Simulation summary

| Compound | Space group | Case | Theory | Remark | Result | observed |
|---|---|---|---|---|---|---|
| LiAg$_{2}$ | Fd$\bar{3}$m | - | vdW-DF-cx | - | volume 18.9 A^3/atom | - |
| β-Ga$_{2}$O$_{3}$ | - | - | HSEsol | - | calculated band gap E$_{g}$ 3.69 eV | band gap = 4.6 eV (β) |
| Cu5Ta3 | P-6m2 | - | SevenNet-0 (machine-learned potential) | - | second-order elastic constant C$_{11}$ -40.24 GPa; second-order elastic constant C$_{12}$ 389.8 GPa; second-order elastic constant C$_{13}$ 122.7 GPa; second-order elastic constant C$_{33}$ 325.9 GPa; second-order elastic constant C$_{44}$ 7.97 GPa | - |
| K$_{2}$ClBr | R$\bar{3}$m | ε$_{biax}$ = +0.5% in the (0001) plane | r²SCAN+D3(BJ) | doubtful | m$_{h}$* (harmonic average over directions) 1.774 m_e | - |
| Tl$_{4}$Ga$_{4}$SSe$_{7}$ | P3m1 | - | r²SCAN+D3(BJ) | - | density 6.426 g/cm3; average nearest-neighbor distance ⟨d$_{NN}$⟩ 2.566 Å; lattice constant a 3.899 Å; c lattice constant 33.00 Å; mean distance between the thallium site and the 4 closest atoms 2.709 Å | - |
| In$_{3}$AlP$_{4}$ | P$\bar{4}$m2 | - | PBEsol | - | calculated direct gap E$_{g}$,dir 1.072 eV | In3AlP4 (alloy, P63mc): band gap = 2.05 eV (nanostructure, 300 K, cathodoluminescence) |
| Ge$_{3}$C$_{5}$ | P$\bar{4}$3m | - | PET-OMat-S (machine-learned potential) | without LO-TO splitting | highest-frequency Γ mode without LO–TO splitting 839 cm-1 | - |
| GeSi$_{5}$N$_{8}$ | Pm | ε$_{biax}$ = -2.4% in the (010) plane | HSE06@PBE | - | calculated band gap E$_{g}$ 5.30 eV | - |
| L12 Ni3Mn | Pm-3m | - | AM05 | - | bulk modulus B 201 GPa | - |
| WZ InP | - | +2.25% shear, axes [11$\bar{2}$0] and [1$\bar{1}$00] | GFN1-xTB (tight binding) | without LO-TO splitting | highest-frequency Γ mode without LO–TO splitting 336 cm-1 | unstrained InP (zinc blende, F-43m): highest zone-centre phonon = 302 cm⁻¹ (confocal micro-Raman) |
| Ba$_{2}$CuTeSe$_{6}$ | I4/m | at p = 1.5 GPa | r²SCAN | - | volume 27.8 A^3/atom | - |
| RuTiSn | P6$_{3}$mc | keeping the CuTiSn lattice | RPBE | - | average DOS within approximately ±0.2 eV of the Fermi level 0.833 states/eV per atom | - |
| RhNi$_{2}$ | P$\bar{3}$m1 | - | PBEsol | - | average DOS within approximately ±0.2 eV of the Fermi level 1.610 states/eV per atom; Fermi-surface average of v$_{F}$ 2.754 10⁵ m/s; DOS spin polarization near E$_{F}$ -39.90 %; largest on-site spin moment 0.735 μB; intraband plasma frequency ω$_{p}$ (isotropic average) 6.771 eV; ab-plane unscreened plasma frequency 6.987 eV | - |
| ScBiFe$_{2}$O$_{6}$ | R3 | ε$_{biax}$ = +1.5% in the (0001) plane | PBEsol | - | volume 11.1 A^3/atom | - |
| In6PAs5 | P3m1 | - | MACE-MPA-0 (machine-learned potential) | - | volume 29.2 A^3/atom | - |
| PbCdS$_{2}$O$_{6}$ | Pm | uniaxial strain ∥ [001]: +1% | PET-OMAD-S (machine-learned potential) | - | volume 13.5 A^3/atom | - |
| antiperovskite Ca$_{3}$SbN | - | uniaxial strain ∥ [110]: -2% | revPBE | - | calculated band gap E$_{g}$ 0.30 eV | - |
| LaMnSi$_{2}$ | Cmcm | ε$_{biax}$ = -2% in the (100) plane | PBEsol | - | net magnetic moment μ 0.44 μ_B/atom | unstrained LaMnSi2 (Cmcm): saturation moment per atom = 0.45 μB (powder, 4.2 K, magnetisation extrapolated to infinite field) |
| TiHfCN | P4/mmm | ε$_{biax}$ = -1.6% in the (100) plane | PBE | - | average DOS within approximately ±0.2 eV of the Fermi level 0.303 states/eV per atom; Fermi-surface average of v$_{F}$ 6.560 10⁵ m/s; strain energy per atom 10.96 meV atom⁻¹; mean biaxial stress (tension positive) -9.972 GPa | - |
| Li2ZnSnS4 | Pmn21 | - | PBE | - | m$_{h}$* (harmonic average over directions) 0.760 m_e; relative total energy (I$\bar{4}$ phase taken as zero) 5.01 meV atom⁻¹ | - |
| half-Heusler LuNiBi | - | - | PBEsol | - | volume 20.9 A^3/atom | - |
| 1T-HfS2 | P-3m1 | - | LDA | - | volume 20.7 A^3/atom | - |
| PbCu$_{2}$O$_{3}$ | Cmmm | - | PBEsol | - | average DOS within approximately ±0.2 eV of the Fermi level 0.328 states/eV per atom | - |
| SnSi$_{5}$ | P3m1 | - | LDA | - | wavenumber of the lowest-lying optical phonon at the Brillouin zone centre (negative if imaginary) 69.70 cm-1 | - |
| NiZnTi$_{2}$O$_{6}$ | R3 | uniaxial strain ∥ [1$\bar{1}$00]: -3% | rigid-ion Morse (force field) | - | volume 10.2 A^3/atom | - |
| Cd$_{5}$S$_{3}$Se$_{2}$ | R$\bar{3}$m | - | MACE-MPA-0 (machine-learned potential) | - | formation enthalpy -0.49 eV per atom | - |
| SiGe | R-3m | - | PBEsol | - | calculated direct gap E$_{g}$,dir 0.887 eV | - |
| AgCrSeTe | R3m | ε$_{biax}$ = +1.5% in the (0001) plane | PBE | doubtful: it includes the strain energy of another functional's geometry | strain energy per atom -4.813 meV atom⁻¹ | - |
| Na$_{5}$Cl$_{3}$Br$_{2}$ | Immm | - | PET-OMat-S (machine-learned potential) | - | volume 24.9 A^3/atom | - |
| Co$_{3}$Pt$_{2}$Si$_{10}$ | I4/mmm | keeping the Co$_{3}$Ni$_{2}$Si$_{10}$ lattice | SCAN | - | average DOS within approximately ±0.4 eV of the Fermi level 0.195 states/eV per atom | - |
| Cd$_{4}$S$_{3}$Se | R$\bar{3}$m | - | PBEsol | - | calculated band gap E$_{g}$ 0.00 eV | - |
| B$_{2}$NP | Pmm2 | at p = 0.5 GPa | PBE+D3(BJ) | - | lattice constant a 2.823 Å; b 6.639 Å; c lattice constant 5.029 Å; density 2.347 g/cm3; average nearest-neighbor distance ⟨d$_{NN}$⟩ 1.556 Å; shortest B–neighbor distance in the first coordination shell 1.448 Å | - |